DFT results

DFT-PBEsol run on Ga5N2P2As (Imm2) finished: volume = 16.5 Å³/atom
rev-vdW-DF2 run on Al2As3In2Sb (R3m), under uniaxial strain of +2% in the [1-100] direction finished: energy relative to the unstrained cell = 1.989 meV/atom, uniaxial stress, positive in tension = 1.296 GPa
DFT (LDA) run on Mg2SiO4 (I-42d), at 6 GPa finished: calculated band gap = 5.26 eV; vs observed: Mg2SiO4 (forsterite, Pnma) at ambient pressure: band gap 7.8 eV
DFT-HSE06 run on KTlPdCl3Br (Pm) finished: energy of formation = -1.22 eV/atom
PET-MAD-S 1.6 (machine-learned potential) run on In3Al3P5N (P3m1) finished: shear modulus (Hill average) = 40.85 GPa, Young's modulus (Hill average) = 104.7 GPa, elastic constant C11 = 141.6 GPa, elastic constant C12 = 51.23 GPa, elastic constant C13 = 42.27 GPa, elastic constant C33 = 165.6 GPa
DFT-HSE06 run on Al3InP2Sb2 (Cm) finished: calculated smallest direct gap = 1.736 eV
PET-MAD-S 1.6+D3(BJ) (machine-learned potential) run on InSbS3 (C2/m), -0.5% biaxial strain in the (100) plane finished: lowest optical phonon at the zone centre (negative if imaginary) = 14.42 cm⁻¹
r²SCAN+SOC run on MoN4W3 (Pm) finished: density of states within about 0.2 eV of the Fermi level = 0.654 states/eV per atom
PET-OMAD-S (machine-learned potential) run on GaMg3 (Pm-3m) finished: volume = 20.0 Å³/atom
DD-r²SCANH run on CdPb4STe4 (R-3m), (0001)-plane biaxial strain: -0.8% finished: calculated smallest direct gap = 1.184 eV
SCAN+rVV10 run on ClKLi2Se (I4mm) finished: energy of formation = -1.69 eV/atom
DFT-r2SCAN run on AlGa5N2P4 (P3m1), (11-20)-plane biaxial strain: +0.8% finished: lowest optical phonon at the zone centre (negative if imaginary) = 53.33 cm⁻¹
DFT-PBEsol run on Li4In3Ga (P4/mmm), on the lattice of Mg4In3Ga finished: density of states within about 0.2 eV of the Fermi level = 0.355 states/eV per atom
BEEF-vdW run on Co3Nb2O8 (P-1) finished: net moment = 0.69 μB/atom
PBEsol+DMFT run on IrMnMoNi (Pmmm) finished: largest lasting moment of a d shell in the paramagnet = 1.807 μB, largest instantaneous moment of a d shell = 2.635 μB, mass enhancement of the quasiparticles = 2.950
DFT-PBEsol run on Rb2AgRhH6 (P-3m1) finished: bulk modulus = 22 GPa
DFT-HSE06 run on monoclinic copper germanium sulphide, (001)-plane biaxial strain: -1.5% finished: calculated band gap = 1.37 eV; vs observed: unstrained Cu2GeS3 (Cc): band gap 1.65 eV (powder, 295 K, quantum-efficiency edge)
DFT-PBEsol run on MgMoN2 (P63/mmc), -0.8% uniaxial strain along [11-20] finished: energy relative to the unstrained cell = 1.073 meV/atom, uniaxial stress, positive in tension = -4.170 GPa
DFT-PBEsol run on GaIrSc (P-6m2) finished: elastic constant C13 = 72.21 GPa, elastic constant C33 = 209.9 GPa, elastic constant C44 = 30.26 GPa, Drude plasma energy (mean over directions) = 4.932 eV, Drude plasma energy (in the basal plane) = 5.662 eV, Drude plasma energy (along c) = 2.979 eV
DFT-r2SCAN run on hafnium dioxide (Pca2_1), (100)-plane biaxial strain: -1% finished: lattice constant a = 5.282 Å, lattice constant b = 4.980 Å, lattice constant c = 5.009 Å, density = 10.61 g/cm³, mean distance to the nearest neighbour = 2.051 Å, shortest distance from Hf to its first shell of neighbours = 2.022 Å; vs observed: unstrained HfO2 (tetragonal, P42/nmc): density 10010 kg/m³
DD-PBE0 run on As2BaSb2Sr3Zn2 (Pm) finished: calculated band gap = 0.89 eV
DFT-PBEsol run on Mo3Ni2V3 (R32) finished: volume = 13.2 Å³/atom
optB88-vdW run on Cu2Ti3 (I4/mmm), at a pressure of 4 GPa finished: volume = 14.5 Å³/atom
DFT-r2SCAN run on Bi3In4Sb (P-43m) finished: highest zone-centre vibration of the computed cell = 159.2 cm⁻¹, energy of mixing from InSb and InBi in the F-43m structure = 3.521 meV/atom
DFT-PBEsol run on AlB4N4P (R3m) finished: density of states within about 0.2 eV of the Fermi level = 0.051 states/eV per atom, shear modulus (Hill average) = 172.7 GPa, Young's modulus (Hill average) = 422.7 GPa, elastic constant C11 = 472.3 GPa, elastic constant C12 = 127.2 GPa, elastic constant C13 = 109.1 GPa
revPBE0 run on Hf2SnVO8 (Cmm2) finished: volume = 11.8 Å³/atom
DFT (LDA) run on In2ZnZr3 (P4/mmm) finished: density of states within about 0.2 eV of the Fermi level = 0.685 states/eV per atom
DFT-PBEsol run on cristobalite-type aluminum orthophosphate (I-4), (001)-plane biaxial strain: -1% finished: energy relative to the unstrained cell = 0.408 meV/atom, mean in-plane stress, positive in tension = -0.328 GPa
DFT-HSE06 run on Pt3Y2Zn (R-3m) (remark: without LO-TO splitting) finished: top optical phonon = 246 cm-1
DFT-HSE06 run on Ge2MgYZn (P3m1) finished: elastic constant C33 = 97.27 GPa, elastic constant C44 = 27.55 GPa, Poisson's ratio (Hill average) = 0.307, longitudinal speed of sound in a polycrystal = 4.599 km/s, transverse speed of sound in a polycrystal = 2.428 km/s, elastic Debye temperature = 289.7 K
MACE-MPA-0 (machine-learned potential) run on AgCo4Sn (F-43m) finished: energy of formation = 0.19 eV/atom
DFT-PBEsol run on Al2NOSc4Zr2 (I4/mmm) finished: volume = 16.6 Å³/atom